| Crystal | Symmetry | Theory | Mean atomic volume [Å³ per atom] | experiment |
|---|---|---|---|---|
| Al2Te2S | R-3m, No. 166 | r²SCAN+rVV10 | 24.6 | - |
| Bi2Ge2S5 | P2_1/m, No. 11 | r²SCAN+rVV10 | 22.6 | - |
| HfAl4GeSb | P4/nmm, No. 129 | DFT (r2SCAN) | 18.6 | - |
| ScNbOSe3 | C2/m, No. 12 | r²SCAN+rVV10 | 18.3 | - |
| Si2CO2 | I4_1/amd, No. 141 | r²SCAN+rVV10 | 11.0 | - |
| Ac2Ni3O9 | I23 | hybrid DFT (HSE06) | 12.4 | - |
| Au2SbI | Pmmn, No. 59 | r²SCAN+rVV10 | 29.1 | - |
| CmPS3 | P-1, No. 2 | r²SCAN+rVV10 | 24.0 | - |
| Au2SnO4 | Amm2, No. 38 | r²SCAN+rVV10 | 14.4 | - |
| CsBeVS3 | Cmcm, No. 63 | DFT (r2SCAN) | 22.1 | - |
| RhSCl | F-43m, No. 216 | DFT (r2SCAN) | 21.1 | - |
| Na2SiH6 | P-3m1, No. 164 | DFT (r2SCAN) | 9.4 | - |
| Cu2Pd3Te4 | Cm | r²SCAN+rVV10 | 21.1 | - |
| Bi2NiO5 | P1 | r²SCAN+U+rVV10 | 12.6 | - |
| W7Cr | Im-3m, No. 229 | revTPSS | 15.2 | - |
| SnS2 | P63/mmc | r²SCAN+rVV10 | 22.8 | - |
| In6B | Cm, No. 8 | DFT (r2SCAN) | 25.7 | - |
| Ge | I4/mmm | DFT (r2SCAN) | 24.2 | Ge (Fd-3m): volume = 22.63 Å³/atom (diffraction) |
| Ba5Ir2O10 | C222_1, No. 20 | DFT (r2SCAN) | 16.3 | - |
| Pt3Se2 | Cmmm, No. 65 | r²SCAN+rVV10 | 20.4 | - |
| Cu2RuS3 | Pca2_1, No. 29 | r²SCAN+rVV10 | 14.6 | - |
| Mn13Pd7Cu | Imm2 | DFT (r2SCAN) | 14.6 | - |
| Mg3CoNiAl | F-43m, No. 216 | DFT (r2SCAN) | 16.0 | - |
| Pt9Si | P4/nmm, No. 129 | DFT (r2SCAN) | 15.3 | - |
| Gd2Mg2O5 | P-1, No. 2 | DFT (r2SCAN) | 12.9 | - |
| GaSnTaS5 | P-3 | r²SCAN+rVV10 | 21.6 | - |
| LaCI | C2/m, No. 12 | r²SCAN+rVV10 | 28.4 | - |
| Ta4CuC | Cm, No. 8 | DFT (r2SCAN) | 14.9 | - |
| Hf25Zr6FeC32 | Pm-3m, No. 221 | DFT (PBEsol) | 12.2 | - |
| MnFe3N4 | I-42m, No. 121 | DFT (r2SCAN) | 10.9 | - |
| Zn2OS | P2_1, No. 4 | r²SCAN+rVV10 | 15.4 | - |
| Sr4Y2(Se2)(P2Se6)Se4 | P-1 | DFT (r2SCAN) | 31.1 | - |